Simulation summary

Within DFT-LDA, AgCuIn2Se4 in I-4 (at 4 GPa) is found to have an atomic volume of 24.1 Å3/atom.
Within DFT-LDA, rhombohedral In2Ga5P7 in R3m (remark: doubtful: it includes the strain energy of another functional's geometry) is found to have a formation energy from the elements of -0.33 eV per atom.
monoclinic TiZrSnS6 in Cm (biaxially strained by +1.6% in the (001) plane, cell otherwise fixed) was studied in DD-RSH-CAM, where its theoretical band-gap energy equals 1.51 eV.
Within HISS, rhombohedral Mg2Pb2SnS5 in R3m is found to have a theoretical smallest direct gap of 1.440 eV and a harmonic mean of the directional hole effective masses of 0.299 mₑ.
rhombohedral ordered W0.5Mo0.5O3 in R3m was studied in MS2, where its CBM effective mass equals 0.91 mₑ.
Within r²SCAN, HfTiBS in P63mc is found to have an atomic volume of 14.6 Å3/atom.
Sr3LaFe4C4 in I4mm (on the lattice of Ca3LaFe4C4) was studied in HISS, where its density of states within about 0.4 eV of the Fermi energy equals 0.361 states/eV per atom.
Sc2ZnSiO6 in R3 was studied in HLE16, where its one-third of the trace of the high-frequency dielectric tensor equals 3.898, its long-wavelength refractive index n_∞ averaged over polarisation directions equals 1.974 and its optical birefringence (extraordinary minus ordinary) equals -0.056.
orthorhombic NbB in Pnma was studied in r²SCAN, where its ρ_calc equals 7.536 g/cm³, its mean NN distance equals 2.146 Å, its cell parameter a equals 6.146 Å, its unit-cell parameter b equals 3.172 Å, its unit-cell parameter c equals 4.688 Å and its mean Nb-site bond distance (CN = 7) equals 2.438 Å. When NbB (δ, orthorhombic, Cmcm) is measured, the density is 7.57 g/cm³ (theoretical density).
Within HISS, orthorhombic SrAg2GaGe in Imm2 is found to have a density of states within about 0.2 eV of the Fermi energy of 0.318 states/eV per atom.
α-PtO2 in P-3m1 was studied in HSE06+D3(BJ), where its theoretical band-gap energy equals 3.10 eV. Experimentally, PtO2 (P-3m1) has a band gap of 1.8 eV (nanostructure, quoted from Jin et al.).
orthorhombic ordered In0.75Ga0.25P0.5As0.5 in Amm2 ([100]–[010] shear strain: +3.38%) was studied in r²SCAN (remark: doubtful: the differences between the cells may be largely numerical noise or rounding; without LO-TO splitting), where its ω_max(Γ) equals 329 cm^-1.
Within r²SCAN, orthorhombic ordered Hf0.5Ti0.5PtW in Imm2 is found to have an atomic volume of 17.2 Å3/atom.
trigonal In4N3As in P3m1 was studied in r²SCAN, where its cell parameter a equals 3.689 Å, its unit-cell parameter c equals 12.39 Å, its ρ_calc equals 6.554 g/cm³ and its mean NN distance equals 2.222 Å.
Within GGA-PBEsol, cubic CoSnSi in F-43m is found to have a bulk modulus B_0 of 131 GPa.
Within WC, cubic MgZrAuAg in F-43m is found to have a formation energy from the elements of -0.44 eV per atom.